Computed values

Calculations on the calcium indium telluride Ca4In2Te5 [R-3m] with HSE06, on r²SCAN's cells yield a rate of change of the HSE06 band gap with pressure of -229.2 meV per GPa. Experiment gives ScCrO3 (Pnma) an ordered moment of 2.7 μB (for Cr, 1.5 K, neutron powder diffraction). With PBE, we obtain for ScCrO3 [R3c] a largest atomic magnetic moment of 2.25 Bohr magnetons, a saturation magnetization of 0.00 T and an E(lowest non-FM order) − E(FM) of -15 meV per magnetic atom. Calculations on Sc3Cr2Si3 [Cmcm] (j: 0.45, double counting: fixed, kelvin: 600) with PBEsol+DMFT at 600 K with J = 0.45 eV and a fixed double counting, paramagnetic yield a paramagnetic DMFT band gap of 0.0 eV, a DMFT mass enhancement of 1.8, a Sommerfeld constant per formula unit calculated within DMFT of 68.4 mJ/(mol K²), a largest long-lived local moment of the paramagnet along a single axis from dynamical mean-field theory of 1.1 Bohr magnetons and a largest instantaneous local magnetic moment along one axis from DMFT of 2.19 Bohr magnetons. Calculations on the copper manganese oxide Cu3MnO4 [Pmma] with r²SCAN yield a volume per atom of 11 Å^3/atom. With a test of r²SCAN+U+rVV10's magnetic order (no splitting calculated), we obtain for the tungsten chloride W2Cl7 [C2] an average altermagnetic spin splitting (HSE06) of 0.000 eV. With HSEsol, we obtain for Cs2BeAs2 [C2/c] a ΔHf of -0.4 eV/atom. With r²SCAN, we obtain for the strontium gold phosphide Sr2AuP [Fm-3m] a mass per unit volume of 6.32 g/cm³, a decomposition energy (negative if stable) of 64 meV per atom and a crystal binding energy relative to isolated atoms of 3.64 eV/atom. With r²SCAN+U+rVV10, we obtain for the rubidium vanadium tungsten bromide RbVWBr6 [P-6m2] a mass per unit volume of 4.39 g/cm³ and a decomposition energy (negative if stable) of 35 meV per atom. With r²SCAN, we obtain for Ag7ZrF15 [Cm] a mass per unit volume of 5.59 g/cm³, a decomposition energy (negative if stable) of 14 meV per atom, a crystal binding energy relative to isolated atoms of 3.57 eV/atom and a DOS at EF of 0.26 per eV per atom. Calculations on Cs2MnFeCl6 [P-3m1] (element: Fe) with PBEsol+U+V (U and V by linear response) yield a largest atomic magnetic moment from PBEsol+U+V of 4.47 Bohr magnetons. Experiment gives InSe (phase not stated) a band gap of 1.2 eV (direct, bulk). Calculations on InSe [P21/c] with HSE06 yield a calculated VBM–CBM gap of 0.8 eV. With PBE, we obtain for SrAuGa2Si [I4mm] a mass per unit volume of 7.09 g/cm³, a decomposition energy (negative if stable) of -12 meV per atom, a crystal binding energy relative to isolated atoms of 3.39 eV/atom and a DOS at EF of 0.35 per eV per atom. With r²SCAN, we obtain for CuGaF6 [P42nm] a mass per unit volume of 4.53 g/cm³, a decomposition energy (negative if stable) of 41 meV per atom and a crystal binding energy relative to isolated atoms of 3.74 eV/atom. Calculations on NbSe2I2 [C2/m] with HSE06 yield a calculated direct band gap of 1.88 eV. With r²SCAN+rVV10, we obtain for Ag2SiTe3 [Imm2] a magnetic moment of 0.0 Bohr magnetons per atom. Calculations on the thallium copper tin selenide Tl2Cu2SnSe4 [Fmm2] with HSE06 yield a calculated direct band gap of 1.01 eV.